Formula	Space group	Method	Average volume per atom [Å³/atom]	experiment
AgS₂O₇	C2/c, #15	DFT (r2SCAN)	15.1	-
RbSnGeSiP₃	I4/m, #87	r2SCAN+rVV10	28.4	-
Co₇CrAs₁₆O₄₈	C2/m, #12	r2SCAN+U	10.0	-
MnCo10Al9	P1	DFT (r2SCAN)	11.6	-
Gd4Sb3	I-43d	r2SCAN+rVV10	28.4	-
V₃CrC₄	Pm3̄m, #221	DFT (r2SCAN)	8.9	-
Bi₃Sc₂IrO₉	P3̄, #147	HSE06+D3	14.7	-
CoMoN₂	P6₃/mmc, #194	DFT (r2SCAN)	9.5	-
RhPd₃Bi₈	R3̄, #148	r2SCAN+rVV10	25.2	-
Y16Ni15ThO56	R-3m	r2SCAN+U	11.0	-
MnGeO₄	Cmmm, #65	r2SCAN+rVV10	9.2	-
BaLa₆ThAs₇O	P4/mmm, #123	r2SCAN+rVV10	28.3	-
Tl2CdTe4	I-4	r2SCAN+rVV10	35.9	-
WIr₈Pb	I4/mmm, #139	DFT (r2SCAN)	16.5	-
orthorhombic Y₂Mo₃O₁₂	Pbcn, #60	DFT (r2SCAN)	20.9	Y2Mo3O12 (P-421m): volume = 16.54 Å³/atom (293 K, diffraction)
Y3SbO6	Ibca	hybrid DFT (HSE06)	15.1	-